CdHg3S4 (P-43m)
functional: PBEsol
atomic volume: 25.5 Å³/atom

Sc2AlN3 (P-3m1), neutral Sc-on-Al antisite defect, 24-atom cell, from the pure elements
functional: LDA
remark: doubtful: it includes the strain energy of another functional's geometry
formation energy: -1.41 eV

Te3Se5 (Pm-3m)
functional: PBE
remark: doubtful: it includes the strain energy of another functional's geometry
enthalpy of mixing ΔH_mix with respect to pure Pm-3m tellurium and Pm-3m selenium: -6.491 meV per atom

ScGe2NbO8 (I-4m2)
functional: MACE-MPA-0+D3(BJ) (machine-learned potential)
atomic volume: 11.5 Å³/atom

wurtzite aluminium nitride(10-10) surface (P6_3mc), 10.8 Å film
functional: PET-OMAD-S (machine-learned potential)
surface energy σ: 2.26 J/m²

HfGe2SiO8 (Cmmm)
functional: PBEsol
VRH shear modulus G: 133.3 GPa
VRH Young's modulus: 336.6 GPa
ν_VRH: 0.263

LuOF (lutetium oxide fluoride) (R-3m), (0001) facet, 18.6 Å film
functional: PBEsol
surface energy σ: 1.15 J/m²

ordered InTe0.5Se0.5 (R3m), neutral Se-on-Te antisite defect, 28-atom cell
functional: r2SCAN+D3(BJ)
average outward movement of the atoms coordinating the defect site: -0.062 Å
maximum change in position of a host atom: 0.078 Å

ZrPtS2Te2 (Pm), Se-on-Te substitution (next to 2 Pt and 1 Zr), 1 in 8
functional: rev-vdW-DF2
density of states within about 0.4 eV of the Fermi energy: 0.243 states/eV per atom

ZrO2 (zirconium(IV) oxide) (P4_2/nmc)
functional: HSE06@PBE
theoretical minimum direct band gap: 6.206 eV
experimental value: ZrO2 (tetragonal, P42/nmc): smallest direct gap 5.87 eV (film, nanostructure, 5 nm layers in Al2O3 nanolaminate, Al2O3 absorption subtracted, optical transmission and reflection)

YNbN2S(11-20) surface (P-6m2), 5.5 Å film
functional: PET-OMat-S (machine-learned potential)
surface energy σ: 0.86 J/m²

4Hc-TaSe2 (P63mc), sheet, 1 layer
functional: PBE+D3(BJ)
⟨d_NN⟩: 2.602 Å
height difference Δz between the highest and lowest atoms: 3.364 Å
a-axis lattice constant: 3.438 Å

ordered Mg0.5Zn0.5Se (R-3m)
functional: PBE+D3
theoretical widest band gap in the vicinity of the Fermi level: 0.282 eV
theoretical energy of the lowest unoccupied state relative to the highest occupied state: 0.282 eV

In3Al2PAs4 (R3m)
functional: PBE
remark: without LO-TO splitting
highest phonon wavenumber at q = 0 (without LO–TO splitting): 361 1/cm

B2 RuZr(110) surface (Pm-3m), 11.4 Å film
functional: PBE
remark: doubtful: it includes the strain energy of another functional's geometry
surface energy σ: 2.06 J/m²

ordered MgS0.5Te0.5(010) surface (Cm), 10.8 Å film
functional: HSE06
electron affinity: 3.05 eV

orthorhombic germanium(II) selenide, atomically thin sheet, 3 layers
functional: PBE0@PBE
theoretical minimum direct band gap: 2.130 eV
experimental value: GeSe (Pnma): smallest direct gap 1.52 eV (nanostructure, 4 layers, diffuse reflectance)

antiperovskite Ca3NBi
functional: MACE-MPA-0 (machine-learned potential)
speed of sound (longitudinal, polycrystalline): 4.664 km/s
transverse sound velocity v_t of the polycrystalline aggregate: 2.870 km/s
elastic Debye temperature θ_D: 327.7 K

SnO (tin(II) oxide), F-on-O substitution in a sheet, 12.5% F
functional: LDA
density of states within about 0.4 eV of the Fermi energy: 0.264 states/eV per atom

1T-stannic selenide, atomically thin sheet, 1 layer
functional: LDA
cleavage energy E_cl: 0.22 J/m²

ordered Sc0.5Al0.5N (R-3m), C-on-N substitution, 1 in 14
functional: LDA
remark: doubtful: it includes the strain energy of another functional's geometry
ΔE_sub: 4.72 eV

ScMo2Ga4 (I4/mmm)
functional: PBEsol
remark: without LO-TO splitting
highest phonon wavenumber at q = 0 (without LO–TO splitting): 303 1/cm

KNaIn2Te4 (I422)
functional: mBJ
hole conductivity effective mass (directional harmonic mean): 0.675 m₀

hafnon (hafnium(IV) silicate), In-on-Hf substitution, 1 in 6
functional: SevenNet-l3i5+D3(BJ) (machine-learned potential)
ΔE_sub: 8.26 eV

ordered CuIn0.25Ga0.75O2 (P2/m), Sn-on-Ga substitution (site 1 of 3), 1 in 6
functional: r2SCAN
a-axis lattice constant: 5.391 Å
b-axis length: 3.095 Å
cell parameter along the c axis: 11.54 Å
avg. dopant–NN distance (6 neighbors): 2.110 Å
ΔV_atom/V_atom: 3.932 %

TiSn2SSe5 (Cm)
functional: PBE+D3(BJ)
theoretical E_g: 0.00 eV

MnCo4Ni3 (P-4m2), neutral Mn-site vacancy, 32-atom cell
functional: PBEsol
density of states within about 0.4 eV of the Fermi energy: 1.267 states/eV per atom
degree of spin polarisation around E_F: -38.29 %
total magnetization of the cell: 41.74 μ_B
highest spin magnetic moment among all atomic sites: 2.800 μ_B

PtSTe (P3m1)
functional: PBE+D3(BJ)
a-axis lattice constant: 3.834 Å
cell parameter along the c axis: 4.720 Å
mass density: 9.803 g cm⁻³
⟨d_NN⟩: 2.543 Å
mean interlayer d-spacing: 4.720 Å

ordered GaTe0.125Se0.875 (P3m1)
functional: PBE0@PBE
theoretical widest band gap in the vicinity of the Fermi level: 1.905 eV
theoretical energy of the lowest unoccupied state relative to the highest occupied state: 1.905 eV

B3N2P (P3m1), C substituting for N (site 2 of 2), 1 in 8
functional: r2SCAN
density of states within about 0.4 eV of the Fermi energy: 0.040 states/eV per atom

SnSi2Ge3(100) surface (I-4m2), 8.1 Å film, hydrogen-capped
functional: PBEsol
electron affinity: 3.55 eV

HfZrTi4N6 (C2/m)
functional: MACE-MPA-0 (machine-learned potential)
formation energy per atom: -1.74 eV/atom